Simulation summary

With DFT (r2SCAN), we obtain for W2NiCu (space group Pbcm) a net magnetic moment μ of 0.00 μB per atom.

With DFT (r2SCAN), we obtain for HgTa<sub>2</sub>O<sub>6</sub> (space group Pbcn) a density of 9.36 g/cm^3, a formation energy with respect to competing phases of 36 meV/atom and an E<sub>coh</sub> of 6.20 eV atom⁻¹.

Experimentally, InGaS3 (P61) has a band gap of 2.73 eV (imaging spectroscopic ellipsometry). Calculations on InGaS<sub>3</sub> (space group Pnnm) with hybrid DFT (HSE06) yield a calculated band gap E<sub>g</sub> of 2.73 eV.

Calculations on luzonite-type In<sub>0.25</sub>Ga<sub>0.75</sub>P with the RPA on formation and cohesion (on r2SCAN's orbitals) yield a RPA cohesive energy of 3.45 eV atom⁻¹.

Measurements on BeS (F-43m) find a formation enthalpy of -55.8 kcal/mol (298 K). With DFT (r2SCAN), we obtain for wurtzite BeS a ΔE<sub>f</sub> of -1.21 eV atom⁻¹.

Calculations on CsSiNH<sub>4</sub>F<sub>14</sub> (space group P2<sub>1</sub>) with DFT (r2SCAN) yield a ΔE<sub>f</sub> of -1.91 eV atom⁻¹.

With r2SCAN+rVV10, we obtain for AlPtBiSe4 (space group Pnma) a ΔE<sub>f</sub> of -0.59 eV atom⁻¹.

Experiment gives B4C (R-3m) a formation enthalpy of -71 kJ/mol, or -0.147 eV/atom (298 K). With DFT (r2SCAN), we obtain for B<sub>4</sub>C (space group Cm) a ΔE<sub>f</sub> of -0.13 eV atom⁻¹.

With DFT (r2SCAN), we obtain for Y<sub>3</sub>Si<sub>6</sub>N<sub>11</sub> (space group P4bm) a net magnetic moment μ of 0.00 μB per atom.

With r2SCAN+rVV10, we obtain for FrNdCdPo<sub>3</sub> (space group Cmcm) a bulk modulus B<sub>0</sub> of 19 GPa.

With r2SCAN+rVV10, we obtain for Mn<sub>2</sub>Sc<sub>2</sub>S<sub>5</sub> (space group P2/c) a cell volume per atom of 21.2 Å^3/atom.

With G₀W₀@HSE06 with spin-orbit coupling, we obtain for LiBeGe<sub>14</sub>Bi (space group F-43m) (start: HSE06) a G0W0 class margin of 0.41 eV.

With DFT (r2SCAN), we obtain for Sc<sub>3</sub>Ir<sub>3</sub>B (space group P2/c) (NM calculation) a density of 10.89 g/cm^3, an E<sub>coh</sub> of 6.57 eV atom⁻¹ and a total DOS at the Fermi energy of 0.544 per eV per atom.

Calculations on Sc<sub>4</sub>MnRuIn<sub>2</sub> (space group P4/mmm) with DFT (r2SCAN) yield a net magnetic moment μ of 0.00 μB per atom.

As measured, SbF3 (Ama2) has a formation enthalpy of -217.2 kcal/mol (298 K). With r2SCAN+rVV10, we obtain for SbF<sub>3</sub> (space group Ama2) a ΔE<sub>f</sub> of -2.51 eV atom⁻¹.

Experimentally, SnS2 (P-3m1) has a formation enthalpy of -153.6 kJ/mol (hexagonal, 298.15 K). With the RPA on formation and cohesion (on r2SCAN's orbitals), we obtain for 2H-SnS<sub>2</sub> (space group P-3m1) (remark: from white Sn) an energy of formation from the elements within the RPA of -0.55 eV atom⁻¹.

Calculations on Cu<sub>2</sub>MnFeIn<sub>2</sub>O<sub>8</sub> (space group P2<sub>1</sub>/m) with r2SCAN+U yield a ΔE<sub>f</sub> of -1.56 eV atom⁻¹.

With DFT (r2SCAN), we obtain for GaTi<sub>2</sub>SiN<sub>5</sub> (space group P2<sub>1</sub>/c) a density of 4.27 g/cm^3, a formation energy with respect to competing phases of 109 meV/atom, an E<sub>coh</sub> of 5.79 eV atom⁻¹ and a total DOS at the Fermi energy of 0.18 per eV per atom.

With DFT (r2SCAN), we obtain for Mn4Al9 (space group P63/mmc) a cell volume per atom of 14.7 Å^3/atom.

Calculations on Ni<sub>5</sub>Ga<sub>2</sub>P (space group Pbam) with hybrid DFT (HSE06) yield a calculated band gap E<sub>g</sub> of 0.00 eV.

With DFT (r2SCAN), we obtain for LuScV<sub>2</sub>Ge<sub>2</sub> (space group I4mm) a cell volume per atom of 18.5 Å^3/atom.

With DFT (r2SCAN), we obtain for Zn<sub>2</sub>PN<sub>3</sub> (space group P6<sub>3</sub>mc) a net magnetic moment μ of 0.00 μB per atom.

Calculations on Ta<sub>2</sub>ON<sub>2</sub> (space group Pnma) with DFT (r2SCAN) yield a ΔE<sub>f</sub> of -1.79 eV atom⁻¹.

With PBEsol+DMFT at 600 K with a fixed double counting, we obtain for Nb<sub>3</sub>Fe<sub>8</sub>Zn (space group P3m1) (double counting: fixed, bands: pbesol, kelvin: 600) a minimum of the magnetic-ion character at the VBM and at the CBM (DMFT, 0 if gapless or if the gap is set by a wide band) of 0.00 %.